Simulation summary

GGA-PBE run on Pd2AgBi (space group Fm-3m, No. 225) finished: computed band gap = 0.00 eV
GGA-PBE run on HfTi3O8 (space group C2/m, No. 12), +2.4% equibiaxial strain in (001) finished: computed band gap = 1.85 eV
r²SCAN run on LiAgCSe3 (space group Cc, No. 9), under 1.5 GPa finished: computed band gap = 0.92 eV
r²SCAN run on strontium hafnate (space group Pm-3m, No. 221), at the lattice parameters of SrRuO3 finished: computed band gap = 4.60 eV; vs measured: unstrained SrHfO3 (cubic perovskite, Pm-3m): band gap 6.1 eV
GGA-PBE run on Al2AsBi (space group P-4m2, No. 115), at the lattice parameters of Al2AsSb finished: computed band gap = 0.19 eV
LAK run on LuIn3O6 (space group Cm, No. 8), at the lattice parameters of GaIn3O6 finished: computed band gap = 2.49 eV
revPBE run on hexagonal tungsten trioxide (space group P6/mmm, No. 191) finished: computed band gap = 0.67 eV; vs measured: WO3 (hexagonal, P6/mmm): band gap 2.74 eV (nanostructure, UV-vis diffuse reflectance)
HSE06@PBE run on zinc-blende ZnS (space group F-43m) finished: computed band gap = 3.15 eV; vs measured: band gap 3.7 eV (295 K, optical transmission)